{"compound": "Ge2Se5", "space_group": "No. 12", "method": "r2SCAN", "cell volume per atom [Å³ per atom]": 27}
{"compound": "CuNbO3", "space_group": "No. 14", "system": "+1.6% biaxial strain in the (100) plane", "method": "r2SCAN", "cell volume per atom [Å³ per atom]": 11, "experiment": "unstrained CuNbO3 (C2/m): volume = 13.54 Å³/atom (diffraction)"}
{"compound": "Rh3CuAl4", "space_group": "No. 123", "method": "PBEsol", "cell volume per atom [Å³ per atom]": 13}
{"compound": "CdI2-type HfTe2", "system": "+1.6% uniaxial strain along [11-20]", "method": "r²SCAN+D3(BJ)", "cell volume per atom [Å³ per atom]": 31}
{"compound": "ordered Na0.5K2.5P", "space_group": "No. 156", "method": "PBEsol", "cell volume per atom [Å³ per atom]": 32}
{"compound": "Hf2ZrSiO8", "space_group": "P-42m", "method": "PBEsol", "cell volume per atom [Å³ per atom]": 10}
{"compound": "NbCr3Al2C2", "space_group": "P3m1", "system": "-3% biaxial strain in the (0001) plane", "method": "r2SCAN", "cell volume per atom [Å³ per atom]": 11}
{"compound": "Cr4Al3", "space_group": "I4/mmm", "system": "+1.6% biaxial strain in the (001) plane", "method": "PBEsol", "remark": "doubtful", "cell volume per atom [Å³ per atom]": 13}